{"compound": "LaAlGa2O6", "space_group": "R-3", "method": "HSE12", "calculated minimum direct band gap [eV]": 6.106}
{"compound": "In2Al2P3As", "space_group": "R3m", "method": "HSE06 hybrid DFT", "calculated minimum direct band gap [eV]": 1.751}
{"compound": "ordered PtS1.75Te0.25", "space_group": "R3m", "method": "WC", "calculated minimum direct band gap [eV]": 0.845}
{"compound": "Na2BaSiSe4", "space_group": "I-42m", "method": "HSE06 hybrid DFT", "calculated minimum direct band gap [eV]": 3.173}
{"compound": "tungsten trioxide (WO3)", "space_group": "P21/c", "observed": "WO3 (monoclinic, P21/c): band gap 2.8 eV", "method": "EV93", "calculated minimum direct band gap [eV]": 2.089}
{"compound": "Al2ZrO5", "space_group": "Cmcm", "system": "+0.5% (001) biaxial strain", "method": "evGW0@r2SCAN", "calculated minimum direct band gap [eV]": 7.407}
{"compound": "ZrSi2C3", "space_group": "Imm2", "method": "B3LYP", "remark": "doubtful", "calculated minimum direct band gap [eV]": 1.668}
{"compound": "cadmium telluride (CdTe)", "space_group": "P42/mnm", "observed": "CdTe (cubic, F-43m): band gap 1.44 eV (direct)", "method": "HSE06 hybrid DFT", "calculated minimum direct band gap [eV]": 1.630}
{"compound": "Ba2CdO3", "space_group": "C2/c", "system": "at the lattice parameters of Ba2ZnO3", "method": "DFT (PBEsol)", "calculated minimum direct band gap [eV]": 2.323}
{"compound": "Y6TeO12", "space_group": "R-3", "method": "HSE06 hybrid DFT", "calculated minimum direct band gap [eV]": 5.109}
{"compound": "half-Heusler TiIrAs", "space_group": "F-43m", "method": "DFT (PBEsol)", "calculated minimum direct band gap [eV]": 0.863}
{"compound": "Na3TeF", "space_group": "Pm-3m", "system": "(001) biaxial strain, ε∥ = -2.4%, ε⊥ = 0", "method": "HSE06 hybrid DFT", "calculated minimum direct band gap [eV]": 3.617, "E_strain [meV atom⁻¹]": 6.217, "avg. in-plane stress (+ = tension) [GPa]": -2.148}
{"compound": "Cd2HgSSe2", "space_group": "Cmc21", "method": "HSE06 hybrid DFT", "calculated minimum direct band gap [eV]": 1.182}
{"compound": "SnSi3", "space_group": "P3m1", "system": "+1.5% biaxial strain in the (0001) plane", "method": "HSE06 hybrid DFT", "calculated minimum direct band gap [eV]": 0.506}
{"compound": "CaC2N2Se2", "space_group": "C2/c", "method": "HSE06 hybrid DFT", "calculated minimum direct band gap [eV]": 4.158}
{"compound": "GaAl2N3", "space_group": "P-3m1", "system": "P = 2 GPa", "observed": "GaAl2N3 (alloy, P63mc): band gap 4.87 eV (film, optical transmittance and reflectance)", "method": "HSE06 hybrid DFT", "calculated minimum direct band gap [eV]": 5.634}
{"compound": "CsSrBiBr6", "space_group": "P312", "system": "(11-20) biaxial strain, ε∥ = +1.6%, ε⊥ = 0", "method": "HISS", "calculated minimum direct band gap [eV]": 4.846}
{"compound": "Ga2PBi", "space_group": "P-4m2", "system": "at the lattice parameters of Ga2PSb", "method": "mTASK", "calculated minimum direct band gap [eV]": 0.312}
{"compound": "Mg2Hf2GeO8", "space_group": "C2", "method": "HSE06 hybrid DFT", "calculated minimum direct band gap [eV]": 5.479}
{"compound": "CdI2-type germanium diiodide", "system": "+1.5% (0001) biaxial strain", "observed": "unstrained GeI2 (P-3m1): band gap 2.59 eV (optical measurement)", "method": "r2SCAN+rVV10", "calculated minimum direct band gap [eV]": 2.186}
{"compound": "ScInS2", "space_group": "R-3m", "method": "HSE03", "calculated minimum direct band gap [eV]": 2.022, "energy per atom referenced to the R3m structure [meV atom⁻¹]": -6.27}
{"compound": "ordered AlP0.25As0.75", "space_group": "P3m1", "method": "DFT (PBEsol)", "calculated minimum direct band gap [eV]": 1.743}
{"compound": "SrCd4Se2S3", "space_group": "Immm", "method": "HISS", "calculated minimum direct band gap [eV]": 2.004}
{"compound": "Al2BP2As", "space_group": "P3m1", "system": "(0001) biaxial strain, ε∥ = +1%, ε⊥ = 0", "method": "HSE06 hybrid DFT", "calculated minimum direct band gap [eV]": 1.952}